First-principles data

In experiments on CoPt3 (Pm-3m), the ordered moment is 1.64 μB (for Co, polarized neutron diffraction) and the saturation magnetisation is 0.377 T. We ran r²SCAN on CoPt3 (Pm-3m) and found that its maximum atomic magnetic moment μ_max is 2.30 Bohr magnetons, its μ_0M_s is 0.62 T, its magnitude of the spin polarization at the Fermi level is 8 % and its magnetic energy difference ΔE = E_other − E_FM (lowest-energy other order) is 50 meV per magnetic atom.
When KBe6I13 (R-3) is calculated with r2SCAN+rVV10, the net spin moment is 0.0 μ_B/atom.
When BaIn2Te4 (Cccm) is calculated with HSE, the calculated energy band gap is 1.7 eV.
When Ag4TiGe3Te8 (R-3m) is calculated with r²SCAN, the net spin moment is 0.0 μ_B/atom.
We ran r²SCAN on Cd4Ti8N7 (P4mm) and found that its cell volume per atom is 13 A^3/atom.
We ran r²SCAN on Pb4Os4O13 (F-43m) and found that its maximum atomic magnetic moment μ_max is 0.89 Bohr magnetons, its μ_0M_s is 0.00 T, its magnitude of the spin polarization at the Fermi level is 0.00 % and its magnetic energy difference ΔE = E_other − E_FM (lowest-energy other order) is -131.2 meV per magnetic atom.
We ran r²SCAN on Ni5BeGe3(10-12) surface (P63/mcm) (ISPIN = 1) and found that its surface formation energy is 1.2 J/m^2.
When InGaTe2 (P63mc) is calculated with HSE, the calculated smallest direct band-gap energy E_g,dir is 0.86 eV and the calculated band gap including spin-orbit coupling is 0.76 eV.
When ZrRuTe(110) surface (F-43m) is calculated with r²SCAN (remark: on (110), with the saddle 0.18 eV below the gas), the r2SCAN activation energy for H2 dissociation from the gas phase is 0 eV.
When La3Ni6Zn5 (Immm) is calculated with r²SCAN, the net spin moment is 0.0 μ_B/atom.
When Sr2CaCd2As2Se2 (R-3m) is calculated with r2SCAN+rVV10, the cell volume per atom is 27 A^3/atom.
When Na2C12(BH4) (P3m1) is calculated with r2SCAN+rVV10, the shear modulus is 81 GPa and the modulus of elasticity in tension is 196 GPa.
When TaW2Ge (P4/nmm) is calculated with GGA-PBEsol, the formation energy is -0.1 eV/atom.
When Sn3O2F2 (C2/c) is calculated with r2SCAN+rVV10, the net spin moment is 0.0 μ_B/atom.
When Y2TeO6(010) surface (P212121) is calculated with r²SCAN, the surface formation energy is 1.3 J/m^2.
When TlGd2CuO4 (P21/m) is calculated with r2SCAN+U+rVV10, the net spin moment is 0.0 μ_B/atom.
We ran r2SCAN+rVV10 on Lu3Ru2In(001) surface (Cmcm) and found that its work function is 3.1 eV.
When TlAuS2 (Pnnm) is calculated with HSE, the formation energy is -0.2 eV/atom.
When Li20Al4H7F25 (Cm) is calculated with r²SCAN, the formation energy is -2.7 eV/atom.
When CoZn3 (P63/mmc) is calculated with r2SCAN+rVV10, the crystal density is 8.39 g/cm^3, the energy above the convex hull of competing phases is 56 meV per atom, the atomization energy per atom is 2.52 eV/atom and the density of states at the Fermi energy is 0.41 per eV per atom.
We ran r²SCAN on Re2CoOs (Cmcm) and found that its shear modulus is 218 GPa and its modulus of elasticity in tension is 550 GPa.
When InSn2(PO4)2F5 (P21/c) is calculated with r²SCAN, the bulk modulus is 59 GPa.
We ran r²SCAN on AlV3O9 (C2/c) and found that its shear modulus is 35 GPa and its modulus of elasticity in tension is 85 GPa.
We ran HSE on HfP2S6 (R3) and found that its calculated energy band gap is 2.9 eV.
We ran r2SCAN+rVV10 on Zn3BeSe4 (I-42m) and found that its cell volume per atom is 21 A^3/atom.
We ran r²SCAN on V3Ni10Cu5Pb2 (P-4m2) and found that its bulk modulus is 108 GPa.
We ran r²SCAN on LaAlI6(1-10) surface (P-1) and found that its surface formation energy is 0.1 J/m^2.
When Hf16Al31 (Amm2) (no spin) is calculated with r²SCAN, the formation energy is -0.5 eV/atom.
We ran GGA-PBEsol on Tl2Ru2O7 (Fd-3m) and found that its crystal density is 9.00 g/cm^3, its energy above the convex hull of competing phases is 10 meV per atom and its density of states at the Fermi energy is 0.60 per eV per atom.
When AgBe2AlTe4 (I-42m) is calculated with r2SCAN+rVV10, the cell volume per atom is 26 A^3/atom.
When Sc5Ta2N5 (I4/mmm) (compare: mixture) is calculated with LDA against the same mixture relaxed again, the LDA decomposition energy (compound minus competing-phase mixture) is 69 meV per atom.
We ran r²SCAN on Li4Zn3S5 (R3m) and found that its crystal density is 3.13 g/cm^3, its energy above the convex hull of competing phases is 46 meV per atom and its atomization energy per atom is 3.33 eV/atom.